Compound	Space group	System	Theory	Remark	Computed energy band gap [eV]	experimental value
SnSb2Se2Te2	R3m	sheet, 2 layers	PBE+D3(BJ)	doubtful: the gap is so narrow that the bands may be crossed or inverted	0.1	-
trigonal WMoSi<sub>2</sub> (tungsten molybdenum silicide)	P-3m1	(10-10) facet, film 10.7 angstroms in thickness	PW91	-	0.0	-
rhombohedral InSbSTe<sub>2</sub>	R3m	-	HSE06@PBE	-	0.5	-
orthorhombic In<sub>5</sub>NP<sub>3</sub>As	Imm2	-	PBEsol	-	0.0	-
ZrSnO4	I41/a	-	PW91	-	3.3	-
rhombohedral LiYS<sub>2</sub> (lithium yttrium sulfide)	R-3m	-	HSE06@PBE	-	2.9	-
rhombohedral Y<sub>4</sub>Ti<sub>3</sub>SnO<sub>14</sub> (yttrium titanium tin oxide)	R-3m	-	r²SCAN	-	3.5	-
rock-salt SrS	Fm-3m	-	r2SCAN0	-	4.4	band gap = 4.3 eV (face-centred cubic)
B4 MgS	-	(10-10) facet, film 7.0 angstroms in thickness	HSE06@PBE	-	4.4	-
Al3In2P3Sb2	Cm	-	PBEsol	-	0.9	-
CdZnSe2	R3m	(11-20) surface, 12.6 Å film	PBE	-	1.3	bulk CdZnSe2 (alloy, F-43m): band gap = 2.1 eV (experimental value quoted from Adachi's 2009 compilation)
TiVSi4	Amm2	(010) surface, 3.4 Å film	WC	-	0.0	-
cubic TaNb<sub>3</sub>C<sub>4</sub> (tantalum niobium carbide)	Pm-3m	-	PBE	-	0.0	-
cubic CsRbCd<sub>2</sub>Br<sub>6</sub> (cesium rubidium cadmium bromide)	Fm-3m	-	PBE0	-	2.3	-
monoclinic InGaO<sub>3</sub>	-	(001) facet, film 11.8 angstroms in thickness	TPSS	-	0.8	bulk InGaO3 (β-Ga2O3 type, C2/m): band gap = 3.3 eV (approximate)
L10 FePt	P4/mmm	(110) surface, 11.4 Å film	LDA (VWN)	-	0.0	-